DFT results

We ran PET-OMAD-S (machine-learned potential) on orthorhombic Ga2Te3 in Fmm2 (remark: doubtful: it includes the strain energy of another functional's geometry) and found that its E_f is -0.16 eV atom⁻¹. Experimentally, Ga2Te3 (α, F-43m) has a formation enthalpy of -239 kJ/mol. When ScRuCuSn in F-43m is calculated with r²SCAN, the cell volume per atom is 16.4 Å³/atom. When tetragonal TlLiHgTe2 in I-4m2 is calculated with MS0, the directionally averaged hole effective mass (harmonic mean) is 0.307 m_0. We ran rev-vdW-DF2 on 1T-HfS2 (uniaxial strain ∥ [0001]: +2%, transverse dimensions constant) and found that its electron effective mass is 0.56 m_0. When rhombohedral AlB4NP4 in R3m (pressure: 5 GPa) is calculated with rSCAN, the calculated Eg is 0.00 eV. We ran HSE12s on orthorhombic Zr3Bi2Sb in Cmcm and found that its density of states within about 0.4 eV of the Fermi energy is 0.485 states/eV per atom. We ran RS-DDH on monoclinic C6H8O5 in P2/c (pressure: 4 GPa) and found that its calculated minimum direct band gap is 5.612 eV. When tetragonal Ta2Ru4CoNi in P4/mmm (uniaxial strain ε = -1% along [001]) is calculated with r²SCAN, the unit-cell parameter a is 3.831 angstrom, the c lattice constant is 7.457 angstrom, the density is 13.41 g cm⁻³, the ⟨dNN⟩ is 2.672 angstrom, the distance from cobalt to the closest atom in its first coordination shell is 2.672 angstrom and the maximum distance from Co to its first-shell neighbors is 2.709 angstrom. We ran PBEsol on tetragonal MnCo3Pt2Ni2 in P-4m2 and found that its E_f is -0.08 eV atom⁻¹. We ran evGW0@r²SCAN on monoclinic Zn4S2SeTe in Pm ((001) in-plane biaxial strain of -1.6%) and found that its calculated minimum direct band gap is 2.022 eV. We ran r²SCAN on brookite TiO2 in Pbca (+4.5% shear strain between [010] and [001]) and found that its electron effective mass is 1.57 m_0. As measured, unstrained TiO2 (anatase, I41/amd) has an electron mass of 1 m_e (single crystal). We ran PET-OMat-S (machine-learned potential) on cubic MgNbCo2 in Fm-3m (remark: without LO-TO splitting) and found that its ω_max(Γ) is 332 1/cm. We ran PBEsol on Fe5Co2Ni in Cmm2 and found that its unit-cell parameter a is 2.810 angstrom, its b-axis lattice constant is 3.927 angstrom, its c lattice constant is 15.75 angstrom, its density is 8.711 g cm⁻³, its ⟨dNN⟩ is 2.410 angstrom and its distance from iron to the closest atom in its first coordination shell is 2.407 angstrom. We ran HSE06+D3 on thiourea (CH4N2S) in Pnma (remark: without LO-TO splitting) and found that its ω_max(Γ) is 3599 1/cm. In the lab, it shows a highest zone-centre phonon of 3377 cm⁻¹ (powder, FTIR transmission). When trigonal GeBi4Se7 in P-3m1 is calculated with TASK, the directionally averaged hole effective mass (harmonic mean) is 0.283 m_0. When trigonal La3In2Ga in P-3m1 ((11-20) in-plane biaxial strain of +1.6%) is calculated with r²SCAN, the density of states within about 0.2 eV of the Fermi energy is 0.481 states/eV per atom, the total energy per atom referenced to zero strain is 5.031 meV/atom and the direction-averaged in-plane stress σip (positive for tension) is 1.617 GPa. We ran r²SCAN on rhombohedral Cd4SSe2Te in R3m (remark: doubtful: the result may have an error that comes from the set-up or the analysis) and found that its mean first-shell distance at the Cd site is 2.848 angstrom. When monoclinic Ga4Al2N5P in Cm is calculated with SevenNet-l3i5 (machine-learned potential), the Debye temperature from elastic wave velocities is 546.1 K. When tetragonal PtNi4 in I4/m is calculated with BLYP, the density of states within about 0.2 eV of the Fermi energy is 1.462 states/eV per atom, the degree of spin polarisation around EF is -74.19 % and the largest local magnetic moment (spin contribution) is 0.643 μB. We ran PET-MAD-S 1.6+D3(BJ) (machine-learned potential) on In3Al2P2As3 in Imm2 (remark: without LO-TO splitting) and found that its ω_max(Γ) is 404 1/cm. When La4Al3 in R-3 is calculated with r²SCAN+SOC, the E_f is -0.32 eV atom⁻¹. When kesterite-type Cu2ZnSiS4 is calculated with PBEsol, the cell volume per atom is 17.6 Å³/atom. When Cu2ZnSiS4 (Pmn21) is measured, the volume is 18.26 Å³/atom (296 K, diffraction). When monoclinic PdPt6 in C2/m is calculated with SOGGA, the density of states within about 0.2 eV of the Fermi energy is 1.856 states/eV per atom. When chalcopyrite AgGaS2 in I-42d is calculated with GLLB-SC, the directionally averaged hole effective mass (harmonic mean) is 0.547 m_0. When orthorhombic TaW5Re in Fmm2 is calculated with MACE-MPA-0 (machine-learned potential), the GH is 128.6 GPa, the Young's modulus (Voigt–Reuss–Hill average) is 343.2 GPa, the Voigt-Reuss-Hill Poisson ratio ν_VRH is 0.335, the longitudinal sound velocity vl (polycrystalline) is 5.240 km s⁻¹, the transverse acoustic velocity vT in polycrystalline form is 2.612 km s⁻¹ and the Debye temperature from elastic wave velocities is 344.9 K. When tetragonal SrPbBi2 in P4/mmm (cell parameters taken from SrGaBi2) is calculated with PBEsol, the density of states within about 0.2 eV of the Fermi energy is 0.608 states/eV per atom and the average electron speed at the Fermi level is 7.142 10⁵ m/s. When rhombohedral PuO in R-3m (uniaxial strain ∥ [1-100]: +2.4%, transverse dimensions constant) is calculated with PBEsol (remark: doubtful), the calculated Eg is 0.00 eV. We ran HSE06 on tetragonal Ca2Ag8BiSb in P-4m2 and found that its E_f is -0.25 eV atom⁻¹. We ran r²SCAN+D3(BJ) on monoclinic In3BN2Sb2 in Pm and found that its mean first-shell distance at the In site is 2.303 angstrom. When C8H10 in P21/c (at 4 GPa) is calculated with HSE06+D3, the unit-cell parameter a is 5.113 angstrom, the b-axis lattice constant is 13.32 angstrom, the c lattice constant is 8.343 angstrom, the density is 1.387 g cm⁻³, the ⟨dNN⟩ is 1.100 angstrom and the distance from hydrogen to the closest atom in its first coordination shell is 1.077 angstrom. In experiments on C8H10 (P21/c), a = 5.614, b = 14.97 Å (160 K, X-ray diffraction, on the paper's own axes). When Cd5SnS5Se in Cm is calculated with LDA, the calculated Eg is 1.07 eV. When fluorite-type SiO2 in Fm-3m is calculated with non-SCC DFTB (tight binding), the energy relative to the P1 phase is 1569 meV/atom.